Simulation summary

We ran LDA on the (100) facet of ZrTiN (Pmn21) (slab thickness = 4.8 Å) and found that its work function φ is 3.60 eV.
When the (010) facet of GaAl2As2P (Cm) (slab thickness = 10.0 Å) is calculated with PBE, the computed VBM–CBM gap is 0.90 eV.
When the (110) facet of CaF2-type cobalt disilicide (slab thickness = 3.8 Å) is calculated with PBEsol, the density of states within about 0.2 eV of the Fermi energy is 0.633 states/eV per atom.
When the (110) surface of rock-salt SrO (Fm-3m) (7.2 Å film) is calculated with HSE06, the ionization potential (IP) is 4.05 eV.
We ran PBE+D3(BJ) on VSnS4 (P2/m) and found that its density of states within about 0.2 eV of the Fermi energy is 0.444 states/eV per atom, its spin polarization near EF is 58.92 % and its largest local magnetic moment (spin contribution) is 0.806 Bohr magnetons.
We ran LDA on Sc3BTl (Pm-3m) and found that its cell volume per atom is 19.2 Å^3/atom. Experiment gives it a volume of 18.47 Å³/atom (diffraction).
When the (110) surface of D03 Fe3Ga (Fm-3m) (8.0 Å film) is calculated with LDA (remark: doubtful: it includes the strain energy of another functional's geometry), the surface energy σ is 2.52 J m⁻².
When the (11-20) facet of MgO2 (magnesium peroxide) (R-3m) (slab thickness = 7.9 Å) is calculated with PBEsol, the computed minimum direct band gap is 2.297 eV. Experiment gives MgO2 (Pa-3) an optical gap of 4.41 eV (nanostructure, UV-Vis absorption).
When a neutral copper vacancy in Pt2CuAl (P4/mmm) (32-atom cell, chemical potentials of the pure elements) is calculated with PBE, the formation energy is 1.18 eV.
We ran PET-OMat-S (machine-learned potential) on scandium at the gallium position in InGaAl2O6 (R3) (1 of 4 replaced) and found that its substitutional energy is -3.96 eV.
When wurtzite InN (P63mc) is calculated with MS2 (remark: doubtful: it includes the strain energy of another functional's geometry), the ΔEf is 0.04 eV/atom. When InN (P63mc) is measured, the formation enthalpy is -4.2 kcal/mol (298 K).
We ran LDA on the (110) surface of L10 NiFe (P4/mmm) (5.2 Å film) and found that its surface energy σ is 3.37 J m⁻².
When the (11-20) facet of GaAlB2N4 (P3m1) (slab thickness = 7.2 Å) is calculated with PBE, the ionization potential (IP) is 5.07 eV.
We ran PBE on Sn2Pb2P2BrCl (P2/m) and found that its largest normal-mode wavenumber at the simulation cell's Brillouin-zone center is 245.2 cm⁻¹ and its mixing energy relative to SnPbPBr and SnPbPCl in the P2/m structure is -0.468 meV atom⁻¹.
We ran WC on Au3Cu (P4/mmm) (at a (001) biaxial strain of +1.5%) and found that its density of states within about 0.4 eV of the Fermi energy is 0.290 states/eV per atom.
We ran rev-vdW-DF2 on a sheet of 1T-HfS2 (P-3m1) (1 layer) and found that its computed minimum direct band gap is 2.126 eV.
When the (010) facet of orthorhombic platinum silicide (Pnma) (slab thickness = 3.6 Å) is calculated with r2SCAN+rVV10, the work function φ is 5.24 eV. When PtSi (Pnma) is measured, the work function is 5.4 eV (300 K).
We ran PBE+D3(BJ) on a sheet of InS (P-6m2) (4 layers) and found that its ⟨dNN⟩ is 2.529 Å, its geometric thickness (center to center of the outermost atoms) is 29.26 Å and its mean interlayer d-spacing is 8.029 Å.
When the (11-20) facet of w-boron nitride (slab thickness = 7.6 Å) is calculated with revPBE (remark: doubtful: it includes the strain energy of another functional's geometry), the surface energy σ is 2.00 J m⁻².
We ran BLYP on LiNb2O5 (P2/m) and found that its density of states within about 0.4 eV of the Fermi energy is 0.191 states/eV per atom.
We ran PBE on a neutral Ge vacancy (next to 6 Co and 3 Ti) in Ti3Co3Ge2Si (P3) (27-atom cell) and found that its density of states within about 0.4 eV of the Fermi energy is 0.814 states/eV per atom.
When boron at the carbon position in Hf3ZrCN3 (R3m) (1 of 4 replaced) is calculated with PBEsol, the density of states within about 0.4 eV of the Fermi energy is 0.270 states/eV per atom.
When the (010) facet of CdTaVO6 (Cm) (slab thickness = 5.5 Å) is calculated with PBEsol, the surface energy σ is 0.81 J m⁻².
When the (010) surface of Ba2PdO3 (Immm) (8.3 Å film) is calculated with r2SCAN+rVV10 (remark: doubtful: it includes the strain energy of another functional's geometry), the surface energy σ is 1.14 J m⁻².
When MnSO4 (Cmcm) is calculated with PBE, the cell volume per atom is 12.7 Å^3/atom. Measurements on it find a volume of 12.09 Å³/atom (diffraction).
When the (11-20) facet of Pt3NiAl6 (P3m1) (slab thickness = 6.2 Å) is calculated with PBEsol, the ⟨dNN⟩ is 2.476 Å, the slab thickness between the outermost nuclei is 4.306 Å and the shortest nearest-neighbor distance is 2.375 Å.
When a neutral Hg vacancy in Mg5Hg3 (P63/mcm) (32-atom cell) is calculated with LAK, the density of states within about 0.4 eV of the Fermi energy is 0.293 states/eV per atom.
We ran PBE on the (111) facet of diamond cubic silicon (hydrogen-terminated film, 6.3 Å thick) and found that its ionization potential (IP) is 4.91 eV.
We ran r²SCAN on SnPb2Si3Ge6 (P31m) and found that its ΔEf is 0.21 eV/atom.
We ran PBEsol on the (10-10) facet of 2H-zinc(II) selenide (slab thickness = 3.5 Å) and found that its conduction band minimum below the vacuum level is 3.36 eV. As measured, ZnSe (F-43m) has an electron affinity of 3.9 eV.
We ran PET-OMAD-S (machine-learned potential) on TiTaSi4 (Amm2) and found that its cell volume per atom is 14.2 Å^3/atom.
We ran vdW-DF-cx on RbK2AgCr2O8 (P-3m1) and found that its ΔEf is -1.99 eV/atom.